[r²SCAN] KAu (potassium auride) in P6̄m2, hexagonal: volume = 36.7 Å³ per atom
[GGA-PBEsol] YFeOSe2 in C2/m: volume = 15.9 Å³ per atom
[r²SCAN] La₆InAgZn₄ in I4/mmm, tetragonal: volume = 27.5 Å³ per atom
[DFT-LDA] NaMg4PAs2 in P4/mmm: volume = 22.2 Å³ per atom
[r²SCAN] SnGe3C2 in P3m1: volume = 17.0 Å³ per atom
[vdW-DF-cx] LiSc₂BiO₆ in R3, rhombohedral, at 8 GPa: volume = 11.5 Å³ per atom
[r²SCAN] CaTi2O4-type magnesium aluminate, -0.5% uniaxial strain along [001]: volume = 8.5 Å³ per atom [experiment: unstrained MgAl2O4 (Fd-3m): volume = 9.87 Å³/atom (diffraction)]
[MS-PBEl] Nb₃Ir₅ in Amm2, orthorhombic: volume = 15.1 Å³ per atom